Calculated properties

We ran r2SCAN on LaHf3N4 [P63/mmc] and found that its bulk modulus is 215 GPa.

We ran r²SCAN+rVV10 on Sr2Ge2Se5 [P21/c] and found that its bulk modulus is 37 GPa.

We ran r²SCAN+U on FeK3As2O6 [P-3m1, #164] (remark: with a gain too small to trust) and found that its period of the spin spiral is 7 Å, its angle from collinear of the spiral's nearest spins that turn is 60 ° and its twist of the spin spiral is 502 ° per nm.

When Sr2SiO3Cl2 [I4/m] is calculated with r2SCAN, the volume is 19 Å³ per atom.

When the (101) surface of Pr4CoSn8 [Pmm2] is calculated with r2SCAN, the surface energy is 0.9 J/m².

We ran diffusion Monte Carlo on cohesion (with LDA's fixed nodes, against r²SCAN) on Na2P2S6 [P2_1/m, #11] and found that its correction by diffusion Monte Carlo to the cohesive energy is -0.04 eV per atom.

We ran r²SCAN+rVV10 on cubic perovskite CsCaBr3 [Pm-3m] and found that its energy of formation is -2.3 eV per atom.

When a (10-10)-oriented Be3SrO4 surface [P-62c, #190] is calculated with r2SCAN, the surface energy is 1.3 J/m².

When SnAgF6 [P-1, #2] is calculated with r2SCAN, the largest atomic moment is 0.62 μB, the magnetisation is 0.00 T and the lead of parallel spins over the best other order is -2 meV per magnetic atom.

We ran HSE06 on SrSiN2 [P21/c] and found that its calculated least direct gap is 4.20 eV and its calculated band gap with spin-orbit coupling is 4.07 eV. When it is measured, the optical gap is 4.2 eV (roughly, at an unstated temperature).

We ran r2SCAN on a (10-13)-oriented AlMg2Sm3 surface [P-3m1, #164] and found that its surface energy is 1.1 J/m².

We ran r2SCAN on AlSiCN [P3m1, #156] and found that its energy of formation is -0.5 eV per atom.